Calculated properties

| compound | space group | system | experiment | functional | result |
|---|---|---|---|---|---|
| NbNi9Ga2 | P4/mmm | +2% biaxial strain in the (001) plane, other dimensions held | - | GGA-PBEsol | energy relative to the unstrained cell 11.62 meV/atom; mean in-plane stress, positive in tension 8.411 GPa |
| TiVSi2 | Pmmm | - | - | GGA-PBE | formation energy -0.42 eV/atom |
| NaLaHf2S6 (sodium lanthanum hafnium sulfide) | Amm2 | - | - | GGA-PBE | hole mass (harmonic mean over directions) 0.742 m_e |
| rock salt rubidium iodide | Fm-3m | at 0.5 GPa | RbI (rock salt, Fm-3m) at ambient pressure: band gap 6.3 eV (mostly low-temperature values) | GW (G0W0 from LDA) | theoretical band gap 5.93 eV |
| aluminum antimonide | F-43m | -0.8% uniaxial strain parallel to [110] | unstrained AlSb (F-43m): static permittivity 12.04 | r²SCAN | static dielectric constant 11.5 |
| intermetallic Y4CrCo2Ga16 | P4/mmm | - | - | GGA-PBE | formation energy -0.47 eV/atom |
| sinoite (disilicon dinitride oxide) | - | - | - | r²SCAN | mean electron effective mass 0.45 m_e |
| ordered Mg0.5Cd0.5Te | P3m1 | - | - | LDA | density 4.957 g/cm³; mean distance to the nearest neighbour 2.768 Å; lattice constant a 4.528 Å; lattice constant c 7.394 Å; mean distance from the Te site to its 4 nearest neighbours 2.773 Å |
| ordered ScTaAl1.5Ga0.5Si2 | C2 | - | - | GGA-PBE | volume 16.6 Å³/atom |
| tungsten ditelluride | R3m | - | WTe2 (Pmn21): Young's modulus 149.1 GPa (monolayer) | LDA | shear modulus (Hill average) 36.64 GPa; Young's modulus (Hill average) 89.23 GPa; elastic constant C11 155.0 GPa; elastic constant C12 33.99 GPa; elastic constant C13 22.17 GPa |
| W3MoS2Te6 | Pm | - | - | r²SCAN+D3(BJ) | lattice constant a 6.257 Å; lattice constant b 3.385 Å; lattice constant c 13.77 Å; density 8.412 g/cm³; mean distance to the nearest neighbour 2.588 Å; β of the conventional cell 90.03 ° |
| intermetallic InGa2Bi3 | P3m1 | biaxially strained by +1.6% in the (0001) plane | - | GGA-PBEsol | strain normal to the (0001) plane -1.194 % |
| Si2GeSn | R3m | +1.6% uniaxial strain along [1-100] | - | PET-MAD-S 1.6 (machine-learned potential) | lowest optical phonon at the zone centre (negative if imaginary) 63.55 cm⁻¹ |
| Sr2AgGaO4 (strontium silver gallium oxide) | P4/mmm | - | - | GGA-PBE | formation energy -1.96 eV/atom |
| Zr2MoRu3Si3 (zirconium molybdenum ruthenium silicide) | Amm2 | biaxially strained by -0.75% in the (001) plane | - | r²SCAN | theoretical band gap 0.00 eV |
| intermetallic Ni4AgCuSn2 | R-3m | - | - | GGA-PBE | theoretical band gap 0.00 eV |